Computed values

Formula, Symmetry, System, Functional, Remark, Result, lab value
Sr4Hf3O10, I4/mmm, +1% biaxial strain in the (110) plane, r²SCAN, -, length of lattice vector a 4.105 angstrom; length of lattice vector c 29.39 angstrom; density 7.014 g/cm³; average nearest-neighbor distance ⟨d_NN⟩ 2.201 angstrom; minimum first-shell distance around Hf 2.053 angstrom; d_max from Hf to its first coordination shell 2.095 angstrom, -
AgCuSc2O4, "P-6m2, no. 187", -, r²SCAN, -, K_0 142 GPa, -
BiInNa2I6, "R3, no. 146", -, LDA, -, electron effective mass m* 0.81 mₑ, -
Pt5Zn3, Cmmm, -2% uniaxial strain along [001], MACE-MPA-0 (machine-learned potential), -, V/N 14.8 Å³ per atom, -
beta-MoSi2, -, -, r²SCAN, -, V/N 13.3 Å³ per atom, MoSi2 (I4/mmm): volume 13.42 Å³/atom (diffraction)
Zn3STe2, "C222, no. 21", -, HSE06, -, V/N 23.3 Å³ per atom, -
Ba2MnSO6, P4/mmm, -, PBEsol+DMFT, not the ground state, maximum dynamically screened moment of a d shell in the paramagnetic state 3.997 Bohr magnetons; largest instantaneous d-electron local moment 4.102 Bohr magnetons, -
Pd5Pt2Fe2, "C2/m, no. 12", spin-unpolarized, OFR2, doubtful: it includes the strain energy of another functional's geometry, relative energy vs. the run started from ferromagnetic order 1250 meV per Fe atom, -
Si5GeSn4, "R3m, no. 160", "(10-10)-plane biaxial strain: +1%, cell clamped out of plane", PBEsol, -, density of states N(E) averaged over approximately E_F ± 0.2 eV 0.027 states/eV per atom; strain energy E_s 2.321 meV/atom; direction-averaged in-plane stress σ_ip (positive for tension) 1.492 GPa, -
Ta3MoW2C3, P3m1, -, MACE-MPA-0 (machine-learned potential), without LO-TO splitting, top zone-centre optical mode 624 1/cm, -
HgCdS2, "R3m, no. 160", -0.75% (10-10) biaxial strain, ωB97X, -, computed minimum direct band gap 5.438 eV, -
InMg4Se5, "I4/mmm, no. 139", -, HSE06, -, computed band-gap energy 0.00 eV, -
Cu2BaSi, "Pmmn, no. 59", -, BLYP, -, density of states N(E) averaged over approximately E_F ± 0.2 eV 0.360 states/eV per atom, -
Al2Ga5P3Sb4, "R3m, no. 160", "(0001)-plane biaxial strain: +3%, cell clamped out of plane", PBEsol, -, strain energy E_s 19.13 meV/atom; direction-averaged in-plane stress σ_ip (positive for tension) 3.933 GPa, -
Cu5Ru3Ta8, "P4mm, no. 99", -, r2SCAN+rVV10, -, computed band-gap energy 0.00 eV, -
dreyerite (VBiO4), -, -, HSE06, -, length of lattice vector a 7.311 angstrom; length of lattice vector c 6.419 angstrom; density 6.270 g/cm³; average nearest-neighbor distance ⟨d_NN⟩ 1.820 angstrom; minimum first-shell distance around V 1.705 angstrom; d_max from V to its first coordination shell 1.705 angstrom, "a = 7.307, c = 6.466 Å, density 6.25 g/cm³ (dreyerite, X-ray)"
MnTl2SiSe4, "I-42m, no. 121", -, SevenNet-l3i5 (machine-learned potential), -, V/N 27.9 Å³ per atom, -
C2H5N3O3, "Cc, no. 9", at 2 gigapascals, HISS, -, computed band-gap energy 5.23 eV, -
CuClI, "P1, no. 1", "P1 ordering, 62% unlike pairs", LDA, -, density of states N(E) averaged over approximately E_F ± 0.4 eV 0.578 states/eV per atom, -
Co4Sc5Ge, "P4/mmm, no. 123", -, PBEsol, -, lowest Γ-point phonon frequency excluding acoustic modes (imaginary reported as negative) 62.26 1/cm, -
Al2CuIr, "Cmme, no. 67", uniaxial strain ε = -1.6% along [010], LDA, -, density of states N(E) averaged over approximately E_F ± 0.2 eV 0.087 states/eV per atom, -
Al3Pt2, "P63/mmc, no. 194", at 9 gigapascals, r²SCAN, -, V/N 16.0 Å³ per atom, -
Ga2AlN3, P3m1, -2% biaxial strain in the (0001) plane, PBE0, -, computed band-gap energy 4.61 eV, "Ga2AlN3 (alloy, P63mc): band gap 4.09 eV (film, photoluminescence peak)"
PtAg4, "R-3m, no. 166", -, PBEsol, without LO-TO splitting, top zone-centre optical mode 179 1/cm, -
MgCaGe, "P-62m, no. 189", uniaxial strain ε = +1.6% along [0001], PBEsol, -, "strain energy E_s 1.566 meV/atom; uniaxial stress (+ tensile, − compressive) 1.451 GPa", -
Co2Ru2NbTa, "Imm2, no. 44", -, PET-OMat-S (machine-learned potential), -, lowest Γ-point phonon frequency excluding acoustic modes (imaginary reported as negative) -77.70 1/cm, -
ZnNaK2F6, "I4/m, no. 87", -, PBEsol, -, enthalpy of formation -2.40 eV atom⁻¹, -
ScIn2Al2N5, R3m, R3m order with 40% unlike pairs, PET-OMat-S (machine-learned potential), -, V/N 13.6 Å³ per atom, -
Ni3IrGe2, "P3m1, no. 156", -, r²SCAN, doubtful: it includes the strain energy of another functional's geometry, enthalpy of formation -0.18 eV atom⁻¹, -
D019 SnNi3, -, uniaxial strain ε = +3% along [11-20], r²SCAN, -, strain averaged over the two transverse directions -0.898 %, -
CoMo5Ti2, "Pmmm, no. 47", "+3% [100] uniaxial strain, lateral dimensions fixed", HSE06, -, computed band-gap energy 0.00 eV, -
CrAgF5, "Immm, no. 71", in the ferromagnetic phase, LDA, "doubtful: the average over energy may be far from the value at the Fermi level itself, and can even change the other way", density of states N(E) averaged over approximately E_F ± 0.4 eV 0.560 states/eV per atom, -